DFT results

compound; space group; case; method; remark; result; measured
ZnAl₂SiO₆; P4/mmm; -; PBEsol; -; "volumetric mass density 4.216 g/cm^3; average nearest-neighbour interatomic distance 1.905 Å; cell parameter a 3.592 Å; cell parameter along the c axis 7.430 Å; ⟨d⟩ from the Al site to its 12 NNs 2.577 Å"; -
BaZnSe₂; P3m1; pressurized to 1.5 GPa; PBE; -; "cell parameter a 4.378 Å; cell parameter along the c axis 7.920 Å; volumetric mass density 4.556 g/cm^3; average nearest-neighbour interatomic distance 2.622 Å; shortest Ba–neighbor distance in the first coordination shell 2.993 Å; distance from barium to the furthest atom in its first coordination sphere 3.187 Å"; -
cubic perovskite KNiF3; Pm-3m; -; HSE06; -; computed band gap 6.20 eV; band gap 6.2 eV (cubic perovskite, approximate value)
Rb₂HgF₄; I4/mmm; pressurized to 2 GPa; HSE06@PBE; -; computed band gap 3.57 eV; -
NiNbSe4; -; sheet; PBEsol; -; electronic density of states near the Fermi level (within about 0.2 eV) 0.386 states/eV per atom; -
Ga₃AlN₃Sb; P3m1; -; PET-OMAD-S (machine-learned potential); -; formation energy -0.37 eV per atom; -
PdNi₃Ge₂Si₂; Pm; -; rev-vdW-DF2; doubtful: it includes the strain energy of another functional's geometry; formation energy -0.40 eV per atom; -
ordered TaSi₀.₅Ge₀.₅; Pmmm; pressurized to 3 GPa; PBE; -; "distance from germanium to the furthest atom in its first coordination sphere 2.614 Å; relative volume change -1.702 %"; -
TaAl; P4/mmm; -; PBEsol; -; "electronic density of states near the Fermi level (within about 0.2 eV) 0.371 states/eV per atom; mean magnitude of the group velocity on the Fermi surface 5.682 10⁵ m/s; C11 364.8 GPa; C12 37.43 GPa; C13 116.4 GPa; C33 234.9 GPa"; -
magnesium silicon nitride; R3m; -; PET-OMAD-S (machine-learned potential); without LO-TO splitting; highest optical phonon frequency at Γ 1027 cm⁻¹; MgSiN2 (wurtzite-derived orthorhombic, Pna21): highest zone-centre phonon 1026 cm⁻¹ (powder, Raman)
GST225; Cm; under uniaxial strain of +1.2% in the [001] direction; HSE06; doubtful: the gap is so narrow that the bands may be crossed or inverted; computed Eg^dir 0.120 eV; unstrained Ge2Sb2Te5 (alloy, P-3m1): optical gap 0.5 eV (optical absorption edge)
Ti₂VIr₃; P3m1; pressurized to 6 GPa; WC; -; electronic density of states near the Fermi level (within about 0.2 eV) 0.846 states/eV per atom; -
SnS2; P63/mmc; -; r²SCAN+rVV10; -; relative energy E_rel (reference: P63mc structure) 313.6 meV atom⁻¹; -
MoSSe; P6̄m2; under uniaxial strain of +3% in the [112̄0] direction; TPSS; -; computed Eg^dir 0.697 eV; -
B2 ruthenium monoaluminide; -; constrained to the RuSi lattice; PET-OMat-S (machine-learned potential); -; "VRH shear modulus G 120.8 GPa; VRH-averaged elastic modulus E 314.4 GPa; C11 373.1 GPa; C12 208.2 GPa; C44 156.1 GPa; νH 0.301"; unstrained RuAl (Pm-3m): shear modulus 106 GPa (polycrystal, experimental column of Table 8), Young's modulus 271 GPa (polycrystal, experimental column of Table 8), Poisson's ratio 0.28 (polycrystal, experimental column of Table 8)
MgCdZn₂Se₄; Cm; -; MACE-MPA-0 (machine-learned potential); without LO-TO splitting; highest optical phonon frequency at Γ 267 cm⁻¹; -
W₂Mo₂S₃Se₅; P3m1; (0001) in-plane biaxial strain of -3%; LDA; -; effective mass of electrons 0.45 m₀; -
LaScSi2O7; C2; -3% biaxial strain in the (001) plane; PBEsol; -; effective mass of electrons 2.16 m₀; -
aluminium antimonate; P3₂21; -; PBE0@PBE; -; computed Eg^dir 5.318 eV; -
PbHgO₂; Pmma; -; PBE; -; electronic density of states near the Fermi level (within about 0.2 eV) 0.232 states/eV per atom; -
TaTiSiGe; Pmm2; -; PBEsol; -; atomic volume 15.5 Å³ per atom; -
MgZnNBr; R3m; -; r²SCAN+rVV10; -; computed band gap 1.67 eV; -
TiVZn₆; P4/mmm; under uniaxial strain of +1.5% in the [110] direction; PBE; -; "electronic density of states near the Fermi level (within about 0.2 eV) 0.662 states/eV per atom; E_strain 1.343 meV atom⁻¹; axial stress under uniaxial loading (tensile positive) 1.899 GPa"; -
Bi2Sb4Se6Te3; -; sheet, +2.4% biaxial strain in its plane; GLLB-SC; -; effective mass of electrons 0.12 m₀; -